Calculated properties

With PBE, we obtain for InAlO₃ (indium aluminum oxide) (R32, #155) a calculated minimum direct energy gap of 2.644 eV.
Calculations on NiAgCu2 (P2) (+1.5% biaxial strain in the (001) plane) with r²SCAN yield a calculated E_g of 0.00 eV.
With PET-OMat-S (machine-learned potential), we obtain for L10 IrTa a compression modulus of 261 GPa.
Calculations on the Ru-Fe compound RuFe (Cmmm, #65) with PBE yield a net magnetization of 1.66 μB/atom.
Calculations on ZrSnSe₄ (zirconium tin selenide) (P3̄m1, #164) with PBE+D3(BJ) (remark: doubtful: the gap is so narrow that the bands may be crossed or inverted) yield a calculated E_g of 0.13 eV.
With PBE, we obtain for ordered Ta₀.₅Nb₀.₅N (Pmm2, #25) (+1% isotropic strain within the (010) plane) a total energy per atom referenced to zero strain of 4.683 meV/atom and an average in-plane normal stress (+ tensile, − compressive) of 7.046 GPa.
With r²SCAN, we obtain for the Li-Ag-Al compound LiAg₂Al (P4/mmm, #123) (+1.5% isotropic strain within the (001) plane) (remark: without LO-TO splitting) a highest Γ-point phonon frequency of 361 cm^-1.
With r²SCAN, we obtain for MgO₃Si (C2/m, #12) (remark: doubtful: it includes the strain energy of another functional's geometry) a formation energy from the elements of -2.86 eV atom⁻¹. Measurements on MgO3Si (enstatite (α1), Pbca) find a formation enthalpy of -1550 kJ/mol (298 K).
Calculations on Cd3Se2Te (Immm) with PBEsol yield a calculated E_g of 0.00 eV.
With PBE, we obtain for MoZrN₂ (molybdenum zirconium nitride) (P6̄m2, #187) (remark: doubtful) a lattice parameter c of 5.646 Å.
Calculations on a two-dimensional crystal of ordered ZrPCl₀.₅Br₀.₅ with PET-MAD-S 1.6 (machine-learned potential) (remark: without LO-TO splitting) yield a highest Γ-point phonon frequency of 372 cm^-1.
With PBEsol, we obtain for KScTi₂O₆ (potassium scandium titanium oxide) (P4/mmm, #123) a formation energy from the elements of -2.86 eV atom⁻¹.
With SevenNet-l3i5 (machine-learned potential), we obtain for Zr2CN (Pmmn) a volume of 12.8 Å3/atom.
With PBEsol, we obtain for a two-dimensional crystal of In₂GaAl₃S₉ (indium gallium aluminum sulfide) (cell parameters taken from In₂GaSb₃S₉) (remark: doubtful) an electron affinity (EA) of 4.83 eV.
With PBE+U, we obtain for Li2NiMn3O8 (R-3m) a cell parameter a of 5.818 Å and a lattice parameter c of 14.63 Å.
With rSCAN, we obtain for Sn₄TaGe₃ (tin tantalum germanide) (P3m1, #156) a calculated E_g of 0.00 eV.
Calculations on a two-dimensional crystal of MoS₂ (molybdenum sulfide) (+1.5% in-plane uniaxial strain perpendicular to the shortest lattice vector) with PBE yield a total energy per atom referenced to zero strain of 2.306 meV/atom and a σ_2D (uniaxial, tensile positive) of 1.784 N/m.
With optB88-vdW, we obtain for Ca2AsH (P-6m2) (at 6 GPa) a hole effective mass m_h* harmonically averaged over directions of 1.039 mₑ.
With LAK, we obtain for ordered Hf₀.₅Ti₀.₅S₂ (I4̄m2, #119) (+1.5% isotropic strain within the (100) plane) a total energy per atom referenced to zero strain of 2.992 meV/atom and an average in-plane normal stress (+ tensile, − compressive) of 1.472 GPa.
With r²SCAN, we obtain for ThPd₂Si₂ (thorium palladium silicide) (I4/mmm, #139) (+1.6% isotropic strain within the (001) plane) an out-of-plane strain ε_⊥ for the (001) orientation of -1.715 %.
Calculations on Ruddlesden–Popper O₇Ru₂Sr₃ (I4/mmm, #139) (-3.6% axial strain in the [001] direction) with PBEsol yield a net magnetization of 0.31 μB/atom.
With Stillinger-Weber (force field), we obtain for ZnS (zinc sulfide) (P3m1, #156) a volume of 19.7 Å3/atom. Experiment gives ZnS (8-layer polytype, P63mc) a volume of 19.71 Å³/atom (diffraction).
Calculations on HfCl₃ (hafnium chloride) (P6₃/mcm, #193) (external pressure of 1 GPa) with r2SCAN+D3(BJ) yield a volumetric change of -5.231 %.
Calculations on ordered Zr₀.₅Ti₀.₅O₂ (P2₁2₁2, #18) with GLLB-SC yield a calculated minimum direct energy gap of 4.825 eV. Experiment gives Zr0.5Ti0.5O2 (alloy, Pbcn) a band gap of 3.65 eV (diffuse reflectance at room temperature).
With AM05, we obtain for Ta₃RuC₂ (tantalum ruthenium carbide) (P6₃/mmc, #194) a formation energy from the elements of -0.49 eV atom⁻¹.
Calculations on Ge₂Sb₂Te₅ (Cm, #8) (+2% isotropic strain within the (001) plane) with PBEsol yield an average in-plane normal stress (+ tensile, − compressive) of 1.898 GPa.
Calculations on S₂Se₂SnTa (P3m1, #156) with PBE+D3(BJ) yield a calculated density of 6.746 g cm⁻³, an average distance from each atom to its closest neighbor of 2.583 Å, a cell parameter a of 3.497 Å, a lattice parameter c of 12.13 Å and a mean Ta-site bond distance (CN = 6) of 2.563 Å.
Calculations on ordered Sc₀.₅Ga₀.₅N (P3m1, #156) (+4.5% isotropic strain within the (112̄0) plane) with PBEsol (remark: without LO-TO splitting) yield a highest Γ-point phonon frequency of 583 cm^-1.
With PBE+D3(BJ), we obtain for Ge9Si (R3m) (remark: doubtful: the gap is so narrow that the bands may be inverted) a m_e* of 0.02 mₑ.
Calculations on corundum-type Ti2O3 (R-3c) with GFN1-xTB (tight binding) yield a density of electronic states g(E) within roughly 0.2 eV on either side of the Fermi level of 1.789 states/eV per atom.
Calculations on β-quartz GeO₂ (P6₂22, #180) with PBE yield a volume of 16.9 Å3/atom. Experimentally, GeO2 (P42/mnm) has a volume of 9.22 Å³/atom (diffraction).
With PBE, we obtain for PtSi (platinum silicide) (Pm3̄m, #221) a volume of 14.6 Å3/atom. As measured, PtSi (Pnma) has a volume of 14.95 Å³/atom (diffraction).